Computed values

Within DFT (r2SCAN), Sc4NiCd3 (P4/mmm, no. 123) is found to have a density of 5.92 g/cm³, an energy above competing phases of 19 meV/atom, a cohesive energy of 3.34 eV/atom and a states at Fermi level of 0.79 per eV per atom.

Within DFT (r2SCAN), Cu3Au-type Pt3Pb is found to have a volume of 17 Å³ per atom. In experiments on Pt3Pb (Pm-3m), the volume is 16.71 Å³/atom (diffraction).

TlIn9Sn2 (P6/mmm, no. 191) was studied in r²SCAN+rVV10, where its volume equals 27 Å³ per atom.

Within the study of a defect (r²SCAN, against HSE06's band edges), H in an interstitial position in K2Zn2O3 (P2_1/c, no. 14) is found to have a defect's formation energy in mid-gap, under the growth that favours it of 0.44 eV.

ScCuGe (Pnma, no. 62) was studied in DFT (r2SCAN), where its formation energy equals -0.7 eV per atom.

Mg2Co3Si (R-3m) was studied in r²SCAN, from the Fermi surface, where its mean plasma frequency equals 3.07 eV.

Ba8Sb4H2O (I4/mmm, no. 139) was studied in r²SCAN+rVV10, where its bulk modulus equals 37 GPa.

Within r²SCAN+rVV10, tsumgallite (gallium oxyhydroxide) is found to have a magnetic moment of 0.0 μB per atom.

Within DFT (r2SCAN), a Zr8C4N3(20-1) slab (C2/m, no. 12) is found to have a surface energy of 1.7 J/m².

Within RPA, on RPBE's structures, a TaNb2Pd(001) slab (Cmmm, no. 65) is found to have an adsorption energy of CO in the RPA of -2.03 eV.

Sr4Ca11ZnO16 (I4/mmm, no. 139) was studied in r²SCAN0, where its formation energy equals -3.0 eV per atom.

Within DFT (r2SCAN), Y2Ni2Cu15 (R-3m) is found to have a bulk modulus of 138 GPa.

MnAl15Sn8O32 (P1, no. 1) was studied in DFT (r2SCAN), where its shear modulus equals 33 GPa and its Young's modulus equals 85 GPa.

Gd12Nb3PO28 (C2/m) was studied in DFT (r2SCAN) (remark: the magnetic order is undecided), where its largest atomic moment equals 6.86 μB, its magnetisation equals 0.56 T and its lead of parallel spins over the best other order equals -3 meV per magnetic atom.

Within DFT (LDA), Ti3P-type Ta3Ge is found to have a computed band gap of 0.0 eV. In experiments on Ta3Ge (phase not stated), the band gap is 0 eV (a metal, no gap).

S in an interstitial position in AgZnGaTe3 (Cm, no. 8) was studied in the study of a defect in DD-RSH-CAM (with r²SCAN+rVV10's lattice and size correction), where its defect's acceptor level by DD-RSH-CAM, above the valence-band top equals 1.28 eV and its defect's deepest level by DD-RSH-CAM, from the nearer band edge equals 0.01 eV.